DFT results

Within PET-OMat-S (machine-learned potential), the (11-20) surface of CdSnAsSb (space group R3m) (8.9 Å film) is found to have a surface formation energy of 0.38 J/m^2. Within HSE, the (001) surface plane of rock-salt InSe (8.7 Å thick) (remark: doubtful) is found to have a WF of 4.32 eV. As measured, InSe (R3m) has a work function of 4.5 eV ((001) face, XPS secondary-electron cutoff). Within vdW-DF2, the (11-20) surface of Be2Zn3Se5 (space group R3m) (7.7 Å film) is found to have a theoretical Eg^dir of 2.108 eV. Within DFT-LDA, a S substitutional on O (S_O) (site 2 of 2) in a sheet of ScOI (1 of 8 replaced) (remark: doubtful) is found to have an IP of 6.10 eV.